PBE run on ZrHfN2 (No. 187) finished: incompressibility = 255 GPa
PBE run on alpha-FeNaO2 (No. 166), (11-20) facet, 9.2-Å-thick slab (remark: not the ground state) finished: E_vac − E_CBM = 3.36 eV
PET-OMat-S (machine-learned potential) run on Mg4SiGe (No. 123) finished: atomic volume = 21.7 Å³ per atom
PBE run on MoN (No. 194), O_i×, simulation box of 32 atoms finished: density of states within about 0.4 eV of the Fermi energy = 0.417 states/eV per atom
LDA run on Ti2ZrN3 (No. 71), (001) facet, 18.4-Å-thick slab finished: E_vac − E_F = 3.71 eV
r2SCAN run on InAlSc6N8 (No. 25) finished: m_e* = 0.30 m₀
LDA run on GeSi3O8 (No. 65) finished: theoretical width of the largest electronic gap close to E_F = 3.977 eV, theoretical E_LUMO − E_HOMO = 3.977 eV
LDA run on GeSb2S2Te2 (No. 160), Si_Sb (next to 3 S and 3 Te), 1 out of 8 finished: theoretical E_LUMO − E_HOMO = 0.000 eV
PBE run on HfTi4N5 (Immm), (001) surface, 15.3 Å film finished: density of states within about 0.2 eV of the Fermi energy = 0.475 states/eV per atom
PBE run on HfSTe (No. 156), nanosheet, thickness of 2 layers finished: density of states within about 0.2 eV of the Fermi energy = 0.213 states/eV per atom
PBEsol run on AlGaInAs3 (No. 44), (100) facet, 8.2-Å-thick slab finished: E_vac − E_CBM = 4.11 eV
PBEsol run on orthorhombic NiGe, (010) facet, 7.0-Å-thick slab finished: density of states within about 0.4 eV of the Fermi energy = 0.553 states/eV per atom
PBEsol run on PdCuNa4F8 (No. 2) finished: atomic volume = 12.8 Å³ per atom
PBE run on cubic perovskite ZrBaO3 finished: ε_s = 65.6 [measured: static permittivity = 40 (cubic perovskite, ceramic, 10 K, dielectric spectroscopy)]
r2SCAN run on SnTiO4 (No. 65), (010) facet, 13.3-Å-thick slab (remark: doubtful: it includes the strain energy of another functional's geometry) finished: γ_surf = 0.96 J/m^2
PBEsol run on rutile TiO2, (100) facet, 13.9-Å-thick slab finished: theoretical smallest valence-to-conduction band gap at the same k-point = 2.177 eV [measured: bulk TiO2 (rutile, P42/mnm): smallest direct gap = 3.2 eV]